Computed values

HSE06 gives SrCaCl4 (I41/a) a theoretical band-gap energy of 6.5 eV.
r2SCAN gives CoPt₃O₆ (No. 65) a theoretical band-gap energy of 0.5 eV.
HSE06 with spin-orbit coupling where it matters, at 300 K predicts that LiSrBi (No. 62) (carriers: both) has an n-type DOS effective mass md* at the HSE06 level of 0.72 m0 and a m*_DOS,h (HSE06) of 0.20 m0.
When CuGaTe2 (I-42d) is measured, the thermal conductivity is 6.4 W/(m K) (chalcopyrite) and the thermal conductivity is 6.7 W/(m K) (300 K, less the electrons' part, lattice part). r2SCAN+rVV10 predicts that chalcopyrite CuGaTe₂ (No. 122) has an aa component of the lattice thermal conductivity tensor at room temperature (BTE with r2SCAN force constants) of 13.16 W/m·K, a BTE-calculated b-direction phonon thermal conductivity κph at room temperature in r2SCAN of 13.16 W/m·K, a c-axis phonon thermal conductivity κph at room temperature (Boltzmann transport equation, r²SCAN meta-GGA) of 13.14 W/m·K, a phonon MFP at 50% of cumulative κL at room temperature from the Boltzmann transport equation with r2SCAN of 193.6 nm, a lattice contribution to the thermal conductivity at room temperature (directional average, single isotope per element, r2SCAN + BTE) of 13.42 W/m·K and a relative weight of four-phonon processes in the scattering of heat-conducting phonons at room temperature (r2SCAN Boltzmann transport) of 15.9 %.
perturbation theory (r2SCAN) gives In₄Se₃ (No. 58) an optical dielectric constant (AMSET input) of 13.0.
r2SCAN gives MnFeGa (No. 156) a shear modulus μ of 57 GPa and a Young's modulus (Y) of 151 GPa.
r2SCAN+U+rVV10 gives MnIBr₃ (No. 13) a net spin moment of 0.0 μB per atom.
r2SCAN+rVV10 gives Ba₃Ge₂B₆O₁₆ (No. 2) a net spin moment of 0.0 μB per atom.
r2SCAN predicts that Sc₇In₃ (No. 71) has a formation energy of -0.4 eV per atom.
r2SCAN, with independent particles gives CuNi₂O₄ (No. 227) a thin-film extinction coefficient (k) at λ = 248 nm of 1.04 and a film refractive index at 248 nm of 1.77.
r2SCAN gives the (010) surface of Sr5Ta2O10 (P21) a specific surface energy of 0.8 J/m2.
derived from AMSET without the carriers' screening of phonons (r2SCAN's bands fitted to HSE06's, with spin-orbit coupling), and from the phonons' Boltzmann equation (r2SCAN+rVV10) gives Mg₂HgS₃ (No. 36) (temperature: 300) a maximum n-type thermoelectric figure of merit at 600 K (κL scaled from 300 K) of 0.132.
r2SCAN+rVV10 predicts that the (102) surface of RhPd3Bi8 (P2/m) has a work function φ of 4.3 eV.
r2SCAN predicts that the (100) surface of Ba2BiIrO6 (R-3) has an E_vac − E_VBM of 3.0 eV.
the Boltzmann equation for a metal (r2SCAN, scaled by Ziman's formula, with PBEsol's spin-orbit correction) predicts that Sr₃Au₄Si₄ (No. 71) has a r2SCAN Ziman electron-phonon resistivity at 77 K, SOC-corrected where applicable of 8.47 micro-ohm cm.
r2SCAN predicts that the (111) surface of BaCu2S2 (Pnma) has a specific surface energy of 0.6 J/m2.